Calculated properties

- copper germanium selenide in #146: r2SCAN meta-GGA average volume per atom 21.8 Å³/atom; vs expt.: Cu2GeSe3 (Cc): volume = 21.48 Å³/atom (293 K, diffraction)
- Ba3In3Ge20 in P42/mmc: r2SCAN meta-GGA calculated E_gap 0.00 eV